Computed values

TaTiGeSi₃ in #5 by r2SCAN meta-GGA => density 7.300 g/cm^3, ⟨dNN⟩ 2.553 Å, length of lattice vector a 4.841 Å, cell parameter along the b axis 8.397 Å, c lattice constant 4.942 Å, β angle of the conventional unit cell 119.1 degrees
MgO in F-43m by DD-r2SCANH => calculated electronic band gap 7.28 eV [measured: MgO (rock-salt, Fm-3m): band gap 7.8 eV (approximate)]
Sr₂PdSe in #166 by HSE06 hybrid DFT (remark: doubtful: the k-points may have missed a band edge, or a crossing of bands) => calculated electronic band gap 0.92 eV
VGeAs in I4mm by HSE06 hybrid DFT (remark: without LO-TO splitting) => top zone-centre optical mode 273 cm^-1
KInGe2O6 in C2/c by DFT (PBEsol) => mean clamped-ion dielectric constant 3.609, orientationally averaged refractive index in the long-wavelength limit 1.900
Sr₅MgO₆ in #12 by HSE06+BSE => 589 nm refractive index with excitonic contributions included 2.010
MgCdPb₂P₄ in #82 by HSEsol+SOC => calculated lowest direct band-gap energy E_dir 0.520 eV
CuPt in #123 by r2SCAN meta-GGA => mean atomic volume 13.5 Å^3/atom
In₂AlGaN₃Sb in #8 by HSE06 hybrid DFT (remark: without LO-TO splitting) => top zone-centre optical mode 809 cm^-1
Au₆LiAg in #65 by DFT (PBEsol) (remark: doubtful: it relaxed to a cell whose proportions differ from the given one's by over 8%) => mean atomic volume 16.5 Å^3/atom
BaSrPb₂Br₈ in #2 by r2SCAN+rVV10+SOC => mh* (harmonic average over directions) 1.136 m₀, mixing enthalpy with respect to C2/m SrPbBr₄ and C2/m BaPbBr₄ 1.771 meV atom⁻¹
V3Zn6Al2Ga in C2/m, at 6 GPa by r2SCAN meta-GGA => longest Ga–neighbour distance in the first coordination sphere 2.675 Å, volumetric strain -4.030 %
TiV₂Si₂C₅ in #156 by PET-MAD-S 1.6 (machine-learned potential) => formation energy from the elements -0.17 eV atom⁻¹
La₄Sc in #166, at 2 GPa by BLYP => calculated electronic band gap 0.00 eV
Hf₅AlC₂ in #187 by r2SCAN meta-GGA => electrical resistivity at 300 K 36.0 μΩ cm
scheelite-type RbTcO₄ by DFT-LDA => mean atomic volume 16.9 Å^3/atom [measured: volume 18.70 Å³/atom (diffraction)]
Ti3NbC2 in R-3m by r2SCAN meta-GGA => mean atomic volume 13.4 Å^3/atom
CaZrHf₂O₇ in #5, biaxially strained by +2% in the (001) plane by PET-MAD-S 1.6 (machine-learned potential) (remark: without LO-TO splitting) => top zone-centre optical mode 820 cm^-1
BaSrC₂O₆ in #11 by B1WC => calculated electronic band gap 6.15 eV
Hf2PtSe6 in P-3m1 by HSE06+D3(BJ) => mean atomic volume 22.4 Å^3/atom
AgIn₃As₂S₂ in #115, at 4.5 GPa by DFT (PBEsol) (remark: without LO-TO splitting) => top zone-centre optical mode 306 cm^-1
GaGe₂Sb in #122 by PBEsol+D3(BJ) => electronic density of states near the Fermi level (within about 0.2 eV) 0.037 states/eV per atom
SrBaPCl in #156 by DFT-LDA => calculated electronic band gap 1.39 eV
Sc₂Ni₂Zn in #71 by MACE-MPA-0 (machine-learned potential) => formation energy from the elements -0.49 eV atom⁻¹
LiYPtSi in #216 by DFT (PBEsol) => calculated lowest direct band-gap energy E_dir 1.515 eV
Ga7As4Sb3 in R3m by DFT (PBEsol) => modulus of rigidity (Hill average) 34.47 GPa, modulus of elasticity (Hill average) 86.68 GPa, C11 108.9 GPa, C12 38.24 GPa, C13 29.95 GPa, C33 122.0 GPa
FeAl in #74, biaxially strained by +2% in the (001) plane by r2SCAN meta-GGA => mean atomic volume 13.1 Å^3/atom [measured: unstrained FeAl (Pm-3m): volume 12.32 Å³/atom (diffraction)]
NiPtGe in F-43m by r2SCAN meta-GGA => electronic density of states near the Fermi level (within about 0.2 eV) 0.553 states/eV per atom, Fermi-surface average of vF 5.240 10⁵ m/s
NiRh₂Ga₃ in #123 by LDA (VWN) => electronic density of states near the Fermi level (within about 0.2 eV) 0.495 states/eV per atom
SnPbZn₂SeTe₃ in #6 by r2SCAN+rVV10 => conduction-band effective mass 0.24 m₀
NiAu₄ in #87 by PBEsol+DMFT => largest screened d-shell local moment in the paramagnetic phase 0.460 Bohr magnetons, largest instantaneous d-shell moment m_inst 1.010 Bohr magnetons, quasiparticle mass renormalization 2.182
stannite-type Ag₂ZnSnS₄, biaxially strained by +0.5% in the (001) plane by r2SCAN meta-GGA => strain energy per atom 0.210 meV atom⁻¹, mean in-plane stress (negative in compression) 0.293 GPa